Q: What does DFT-PBEsol give for a (11-20) film of BaAlSnH (about 11 Å thick (on the ordered crystal's own axes), with I for the outermost H)?
A: The ionization potential is 4.26 eV.

Task: estimate the DFT-PBEsol result for a (10-10)-oriented surface of ThNF [R-3m, No. 166] (5.7 Å slab).
Answer: ionization potential 3.75 eV

Task: estimate the HSEsol result for a sheet of AsO2 [Pnma] (1 layer).
Answer: ionization potential 9.93 eV

Q: What does DFT-PBEsol give for the (11-20) surface of Mg2PbS3 [P-3m1] (7.6 Å film)?
A: The ionization potential is 4.83 eV.

Q: What does DFT-HSE06 give for the (100) surface of AlZrTaO6 [P42nm] (9.3 Å film)?
A: The ionization potential is 8.80 eV.

Q: What does DFT-HSE06 give for a film with its surfaces parallel to the (100) planes of MgRb2HF3 (approximately 10 Å in thickness, {100}-oriented with respect to the parent tetragonal axes)?
A: The ionization potential is 5.35 eV.

Task: estimate the TM result for a sheet of ThOHCl [R-3m] (3 layers).
Answer: ionization potential 7.71 eV

Task: estimate the DFT-PBEsol result for a (010)-oriented surface of ULi2Br6 [C2/m, No. 12] (11.7 Å slab) (remark: doubtful: the run may have ended in a false, metastable or unconverged electronic or spin state).
Answer: ionization potential 4.87 eV

Q: What does r²SCAN+D3(BJ) give for a two-dimensional crystal of DySBr [Pmmn, No. 59] (1L)?
A: The ionization potential is 6.71 eV.

Q: What does mBEEF give for a (010)-oriented surface of AlGaPSb [Cm, No. 8] (10.2 Å slab)?
A: The ionization potential is 5.17 eV.

Task: estimate the DFT-r2SCAN result for a (010)-oriented surface of Cd2BeMgTe4 [Cm, No. 8] (4.4 Å slab).
Answer: ionization potential 5.84 eV

Q: What does r²SCAN+D4 give for a (10-10)-oriented surface of AlSiO3 [P-31m, No. 162] (4.1 Å slab)?
A: The ionization potential is 5.87 eV.

Q: What does DFT-r2SCAN give for a sheet of Ga2TeSe [P63mc] (2 layers) (remark: doubtful)?
A: The ionization potential is 5.76 eV.

Q: What does BEEF-vdW give for the (100) surface of LaBiO3 [Pnma] (9.7 Å film)?
A: The ionization potential is 5.59 eV.

Task: estimate the DFT (LDA) result for a (100)-oriented surface of SnPb3Se4 [I4/mmm, No. 139] (9.1 Å slab).
Answer: ionization potential 4.49 eV

Q: What does SCAN give for a two-dimensional crystal of Bi2PbS4 [R-3m, No. 166] (1L)?
A: The ionization potential is 6.57 eV.

Q: What does TASK give for a (010)-oriented surface of gamma-PbCsI3 [Pnma, No. 62] (9.5 Å slab)?
A: The ionization potential is 6.05 eV.
As measured, PbCsI3 (orthorhombic perovskite, Pnma) has an ionisation energy of 6.25 eV (film, UPS with fitted band onset).

Q: What does DFT-PBEsol give for a (100)-oriented surface of Ra2TeF2 [I4/mmm, No. 139] (8.9 Å slab)?
A: The ionization potential is 2.30 eV.

Task: estimate the r²SCAN+D4 result for the (10-10) surface of Cs2CaCdI6 [P-3m1] (7.1 Å film).
Answer: ionization potential 5.71 eV

Q: What does DFT-PBEsol give for a film with its surfaces parallel to the (11-20) planes of SrGeF (roughly 8 angstroms thick, using the ordered phase's crystallographic axes)?
A: The ionization potential is 3.30 eV.

Q: What does DFT-r2SCAN give for a (001)-oriented surface of CoAsTe [P2_13, No. 198] (5.9 Å slab)?
A: The ionization potential is 4.89 eV.

Task: estimate the HISS result for a (100)-oriented surface of B5P2AsSb2 [C2, No. 5] (11.5 Å slab).
Answer: ionization potential 5.30 eV

Q: What does r²SCAN+rVV10 give for the (001) surface of PbBiO2F [P21/m] (14.4 Å film)?
A: The ionization potential is 5.04 eV.

Q: What does TASK give for a two-dimensional crystal of InSb5Se4Te5 [Cm, No. 8] (thickness of 2 layers) (remark: doubtful)?
A: The ionization potential is 4.68 eV.